First-principles data

[PBE] TiPt₂CoSi₄ (No. 6): N(E) within ~0.2 eV of EF = 0.386 states/eV per atom
[PBE] TaSnS₃Se (No. 156), with the lattice vectors of VSnS₃Se: N(E) within ~0.2 eV of EF = 0.341 states/eV per atom
[RPBE] ScNbH₂ (No. 47), +1.6% uniaxial strain parallel to [100]: N(E) within ~0.2 eV of EF = 0.470 states/eV per atom, ⟨vF⟩ = 3.114 10⁵ m/s
[WC] In₂TeS (No. 166), at 1 gigapascals: N(E) within ~0.2 eV of EF = 0.461 states/eV per atom, ⟨vF⟩ = 7.639 10⁵ m/s
[PBEsol] IrNi₃CuAl₅ (No. 99): N(E) within ~0.2 eV of EF = 0.305 states/eV per atom
[WC] RuIrNi (No. 107), with the lattice vectors of RuCoNi: N(E) within ~0.2 eV of EF = 1.156 states/eV per atom, ⟨vF⟩ = 4.206 10⁵ m/s
[LDA] RbYCuN2 (P-4m2): N(E) within ~0.2 eV of EF = 0.716 states/eV per atom, spin polarization around the Fermi energy = 7.68 %, largest on-site spin moment = 0.079 Bohr magnetons
[PBE] TiAlAs (Fdd2), +1.2% biaxial strain in the (001) plane: N(E) within ~0.2 eV of EF = 0.366 states/eV per atom, E_strain = 3.820 meV per atom, mean biaxial stress (tension positive) = 3.558 GPa
[PBEsol] Ga₃Al (No. 139), at 16 gigapascals: N(E) within ~0.2 eV of EF = 0.383 states/eV per atom
[LDA] In₂GaSeS₃ (No. 156): N(E) within ~0.2 eV of EF = 0.411 states/eV per atom
[r2SCAN+rVV10] CTe3O (Cm): N(E) within ~0.2 eV of EF = 0.287 states/eV per atom
[PW91] hexagonal BaVS3 (P63/mmc): N(E) within ~0.2 eV of EF = 0.695 states/eV per atom
[LDA] AgGaSeTe (No. 187): N(E) within ~0.2 eV of EF = 0.341 states/eV per atom
[PBE] Ba₃SrBi₂ (No. 71), ε_biax = +1.5% in the (010) plane: N(E) within ~0.2 eV of EF = 0.454 states/eV per atom, E_strain = 2.804 meV per atom, mean biaxial stress (tension positive) = 0.682 GPa
[r2SCAN] RuNiGe₂ (No. 123), with the lattice vectors of RuNiSi₂: N(E) within ~0.2 eV of EF = 0.349 states/eV per atom, ⟨vF⟩ = 5.380 10⁵ m/s
[revPBE] AuCu3-type ScIn₃ (No. 221): N(E) within ~0.2 eV of EF = 0.525 states/eV per atom, ⟨vF⟩ = 5.718 10⁵ m/s
[r2SCAN] Ni3Cu3Sn2 (R-3m): N(E) within ~0.2 eV of EF = 0.411 states/eV per atom
[LDA] B2 ScPt (remark: doubtful): N(E) within ~0.2 eV of EF = 0.582 states/eV per atom, ⟨vF⟩ = 7.683 10⁵ m/s
[PBEsol] MnCrB7C (Pm): N(E) within ~0.2 eV of EF = 0.288 states/eV per atom, spin polarization around the Fermi energy = 1.94 %, largest on-site spin moment = 0.460 Bohr magnetons
[PBEsol] GdCuSb (P63/mmc) (remark: doubtful): N(E) within ~0.2 eV of EF = 1.317 states/eV per atom, spin polarization around the Fermi energy = -62.18 %
[LDA] CoAuCu₂Sn₄ (No. 10), ε_biax = -2% in the (001) plane: N(E) within ~0.2 eV of EF = 0.507 states/eV per atom
[vdW-DF-cx] NaAgB₂C₂ (No. 164): N(E) within ~0.2 eV of EF = 0.104 states/eV per atom
[rev-vdW-DF2] Mg2CuO2Cl2 (I4/mmm): N(E) within ~0.2 eV of EF = 0.127 states/eV per atom
[PBE] VNiSi (No. 216): N(E) within ~0.2 eV of EF = 1.339 states/eV per atom, ⟨vF⟩ = 1.332 10⁵ m/s, spin polarization around the Fermi energy = 83.58 %, largest on-site spin moment = 0.743 Bohr magnetons
[PBEsol] RuNi₂Ge₆ (No. 164), with the lattice vectors of RuNi₂Si₆: N(E) within ~0.2 eV of EF = 0.326 states/eV per atom
[MS2] AuGaH₄ (No. 65): N(E) within ~0.2 eV of EF = 0.026 states/eV per atom
[PBE] L12 Fe₃Ga: N(E) within ~0.2 eV of EF = 0.462 states/eV per atom, ⟨vF⟩ = 2.821 10⁵ m/s, spin polarization around the Fermi energy = -39.23 %, largest on-site spin moment = 2.377 Bohr magnetons [observed: Fe3Ga (Fm-3m): ordered moment 1.7 μB (for Fe)]
[PBEsol] PtGe2Te3 (Immm): N(E) within ~0.2 eV of EF = 0.410 states/eV per atom
[PBEsol] NbTaRuCo₅ (No. 25), at 7.5 gigapascals: N(E) within ~0.2 eV of EF = 0.961 states/eV per atom
[BLYP] Sr₂Ti₂Bi₂OF₂ (No. 139): N(E) within ~0.2 eV of EF = 0.444 states/eV per atom
[LDA] hexagonal close-packed niobium: N(E) within ~0.2 eV of EF = 1.335 states/eV per atom, ⟨vF⟩ = 5.089 10⁵ m/s
[rev-vdW-DF2] MnNi₂SnS₆ (No. 8), ε_biax = +1.5% in the (001) plane: N(E) within ~0.2 eV of EF = 0.544 states/eV per atom, E_strain = 3.886 meV per atom, mean biaxial stress (tension positive) = 2.507 GPa